Simulation summary

* InTe in Fm-3m, (110) surface, 11.1 Å film: PBE computed band gap 0.00 eV [experiment: bulk InTe (I4/mcm): band gap = 0.22 eV (polycrystal, optical absorption)]
* rhombohedral KSn4P3O12 in R3c: HSE06 computed band gap 4.81 eV
* monoclinic RuNi2Al3 in P2/m: r²SCAN computed band gap 0.00 eV
* rhombohedral GeSb2Se4 in R3m, 2D slab, 1-layer: HSE06 computed band gap 0.30 eV
* Li in Fm-3m: revPBE computed band gap 0.00 eV [experiment: Li (phase not stated): band gap = 0 eV (a metal, no gap)]
* chalcopyrite CuBSe2: PBEsol0 computed band gap 2.98 eV
* wurtzite InP in P63mc, (10-10) surface, 10.9-Å-thick slab: HSE06@PBE computed band gap 1.54 eV [experiment: InP (P63mc): band gap = 1.42 eV (nanostructure, 300 K, photoluminescence)]
* orthorhombic AlAs in Cmc21: PBE0@PBE computed band gap 3.02 eV [experiment: AlAs (F-43m): band gap = 2.16 eV (approximate)]
* cubic HfO2: PBE computed band gap 3.80 eV [experiment: HfO2 (phase not stated): band gap = 5.68 eV (approximate value)]
* orthorhombic TaWMo in Fmm2, (110) surface, 3.9-Å-thick slab: PBE computed band gap 0.00 eV
* HgS in P63mc, (10-10) surface, 10.8 Å film: PBE (remark: doubtful: the gap is so narrow that the bands may be crossed or inverted) computed band gap 0.07 eV [experiment: bulk HgS (red HgS, P3121): band gap = 2.1 eV]
* monoclinic ordered Sn0.5Ge0.5Bi2Te4 in C2/m, 2D slab, 1-layer: HSE06 computed band gap 1.06 eV